RbPbBr₂I (space group P4/mmm)
functional: PBE+SOC
remark: without LO-TO splitting
maximum zone-center phonon frequency (no LO-TO splitting): 76 cm^-1

CoNiCuAl (space group F-43m)
functional: MACE-MPA-0 (machine-learned potential)
remark: not the ground state
B0: 165 GPa

Al4C2Ge (space group R3m)
functional: LDA
remark: doubtful: it includes the strain energy of another functional's geometry
formation energy from the elements: 0.15 eV atom⁻¹

YCo4B (space group P6/mmm), no spin
functional: GGA-PBE
volume: 12.1 Å³ per atom
experimental value: YCo4B (P6/mmm): volume 12.54 Å³/atom (diffraction)

cubic dititanium carbide
functional: PET-OMAD-S (machine-learned potential)
volume: 13.0 Å³ per atom

Ba₂TiSnO₆ (space group P4/mmm), (110)-plane biaxial strain: +1%
functional: rigid-ion Morse (force field)
energy relative to the unstrained structure: 1.993 meV per atom
half-trace of the in-plane stress tensor (compression negative): 2.346 GPa

ordered Sn₀.₂₅Ge₀.₇₅ (space group P-3m1)
functional: r²SCAN
calculated bandgap: 0.00 eV

Sr₂Ag₅Zn₅ (space group P6mm)
functional: PET-OMat-S (machine-learned potential)
C44: 23.94 GPa

Ga₂AlP₂As (space group P3m1), +1% uniaxial deformation along [1-100]
functional: MACE-MPA-0 (machine-learned potential)
energy relative to the unstrained structure: 0.729 meV per atom
σ (uniaxial, tension positive): 1.084 GPa

Cu₃Mn₃BiSb₂ (space group P3m1)
functional: GGA-PBE
N(E) within ~0.2 eV of EF: 0.504 states/eV per atom
DOS spin polarization near EF: -28.49 %
largest local magnetic moment (spin contribution): 3.872 Bohr magnetons

ordered Hf₀.₂₅Zr₀.₅Ti₀.₂₅O₂ (space group C222), (001)-plane biaxial strain: +3%
functional: GGA-PBEsol
me*: 0.92 mₑ

wurtzite cuprous hydride, (10-10)-plane biaxial strain: -2%
functional: CHGNet 0.3.0 (machine-learned potential)
volume: 8.0 Å³ per atom
experimental value: unstrained CuH (P63mc): volume 8.36 Å³/atom (diffraction)

tetragonal zirconium oxide, (001)-plane biaxial strain: +2.4%
functional: rigid-ion Morse (force field)
remark: doubtful
energy relative to the unstrained structure: 28.14 meV per atom
half-trace of the in-plane stress tensor (compression negative): 16.31 GPa

Y₂Sc₂InN₅ (space group I4/mmm), -2.4% biaxial strain parallel to (001), zero out-of-plane strain
functional: GGA-PBEsol
mean nearest-neighbour (NN) spacing: 2.266 Å
minimum distance from Y to its nearest neighbors: 2.295 Å
largest Y–ligand distance in the first coordination shell: 2.502 Å

ordered Hf₀.₂₅Ti₀.₇₅O₂ (space group C2/m), (100)-plane biaxial strain: +3%
functional: GFN1-xTB (tight binding)
volume: 10.0 Å³ per atom

ordered Sn₀.₂₅Si₁.₂₅Ge₀.₅C (space group P3m1), -2.4% uniaxial deformation along [1-100]
functional: PET-OMat-S (machine-learned potential)
volume: 14.4 Å³ per atom

rhombohedral bismuth iron oxide, (0001)-plane biaxial strain: +1.5%
functional: GGA-PBEsol
volume: 12.3 Å³ per atom
experimental value: unstrained BiFeO3 (R3c): volume 12.47 Å³/atom (295 K, diffraction)

SeICl (space group R-3)
functional: GGA-PBEsol
direction-averaged hole mass mh (harmonic mean): 0.768 mₑ

HfSnTe₂Se₂ (space group C2), -0.75% uniaxial deformation along [100]
functional: r²SCAN
lattice parameter a: 8.805 Å
cell parameter along the b axis: 11.21 Å
c lattice constant: 6.200 Å
density: 5.371 g/cm³
mean nearest-neighbour (NN) spacing: 2.599 Å
minimum distance from Hf to its nearest neighbors: 2.511 Å

Hf₄ZrC₄O (space group R3m), +0.8% uniaxial deformation along [1-100]
functional: GGA-PBE
average transverse strain: -0.167 %

PbSi₅ (space group P3m1)
functional: LDA
formation energy from the elements: 0.25 eV atom⁻¹

LaMn₄Ga₈ (space group I4/mmm)
functional: PET-OMat-S (machine-learned potential)
formation energy from the elements: -0.27 eV atom⁻¹

Ru4Ge3Si (space group R3)
functional: PBE+rVV10L
remark: doubtful: it includes the strain energy of another functional's geometry
formation energy from the elements: -0.36 eV atom⁻¹

K₆ZnTe₄ (space group P6₃mc), +2% biaxial strain parallel to (0001), zero out-of-plane strain
functional: HSE06@PBE
calculated bandgap: 2.19 eV

Pd₂Ni₅ (space group C2/m), ferromagnetic order
functional: r²SCAN
remark: doubtful: it includes the strain energy of another functional's geometry
formation energy from the elements: 0.04 eV atom⁻¹

CuMnF4 (space group Cmmm)
functional: PBE+U
calculated gap between occupied and unoccupied bands at the sampled k-points (may overestimate the band gap, reported as 0 below 0.1 eV): 0.00 eV

ordered ScGa₀.₅Al₀.₅O₃ (space group P-6m2)
functional: HSE
calculated bandgap: 5.01 eV

cubic perovskite cesium trifluorostannate
functional: LDA
volume: 19.6 Å³ per atom
experimental value: CsSnF3 (P21/c): volume 22.72 Å³/atom (296 K, diffraction)

LaYAl₂O₆ (space group I-42m), +0.8% uniaxial deformation along [100]
functional: r²SCAN
remark: doubtful
direction-averaged hole mass mh (harmonic mean): 1.147 mₑ

ordered ZnSe₀.₅Te₀.₅ (space group P3m1)
functional: revPBE
me*: 0.09 mₑ

ordered Ta₀.₂₅Nb₀.₇₅W (space group Cmmm), shear strain of +6.75% between the [001] and [010] directions
functional: WC
N(E) within ~0.2 eV of EF: 0.689 states/eV per atom

nitratine (nitrate of soda)
functional: GGA-PBEsol
C33: 31.74 GPa
C44: 14.73 GPa
experimental value: C33 37.4 GPa (soda niter, single crystal, 298 K), C44 11.3 GPa (nitratine, single crystal, 298 K)